First-principles data

r2SCAN predicts that YTaO4 in P-4m2 has a theoretical direct band gap of 3.312 eV. Measurements on YTaO4 (C2/c) find a band gap of 5.0 eV (transmittance).
PBE gives CdSO4 in Cmcm (in the CaSO4 lattice) a theoretical band-gap energy of 2.50 eV.
PBEsol gives SnGeSb4Te8 in Cm a d_avg (Te site to first-shell neighbours) of 3.021 angstrom.
HSE06 predicts that Sn2Si3Ge5 in C2 (uniaxial [100] strain of -3%) has a theoretical band-gap energy of 0.60 eV.
HSE06@PBE gives WMoSTe3 in P3m1 (+2% uniaxial strain along [1-100], other dimensions held) a theoretical band-gap energy of 0.71 eV.
PBE predicts that Fe2AlB2 MAB phase (+1% biaxial strain parallel to (100)) has an average volume per atom of 9.3 Å3/atom. In experiments on unstrained Fe2AlB2 (Cmmm), the volume is 9.28 Å³/atom (diffraction).
PET-OMat-S (machine-learned potential) gives CsSrBr3 in P1 (at 1 GPa) an average volume per atom of 41.6 Å3/atom.
r2SCAN gives Fe6CoPt in P4/mmm (remark: doubtful: it includes the strain energy of another functional's geometry) a formation energy of -0.16 eV per atom.
PBE predicts that InGaN2 in Pmc21 (uniaxial [010] strain of +0.75%) has a theoretical band-gap energy of 0.55 eV. Experiment gives In0.5Ga0.5N (alloy, wurtzite, P63mc) a band gap of 1.75 eV (film, 295 K, optical absorption).
LDA predicts that NbWS2Se2 in Pm (+1.5% uniaxial strain along [010], other dimensions held) has a mean density of states in a window of roughly ±0.4 eV centred on EF of 0.381 states/eV per atom.
revPBE gives InF3 in R-3c a theoretical band-gap energy of 3.67 eV. As measured, it has a band gap of 8.2 eV.
LDA gives Ge4SSe3 in Pm (remark: without LO-TO splitting) a top zone-centre optical mode of 282 cm^-1.
HSE06 gives K5CuSe3 in P-62m a theoretical direct band gap of 1.639 eV.
r2SCAN predicts that InAlSb2 in R3m has a formation energy of -0.24 eV per atom.
PBE gives tetragonal scheelite BiVO4 (relaxed from C2/c) a lowest zone-center optical phonon frequency (negative if imaginary) of 56.78 cm^-1.
r2SCAN predicts that BaPbTi2O6 in Amm2 has a theoretical band-gap energy of 2.67 eV.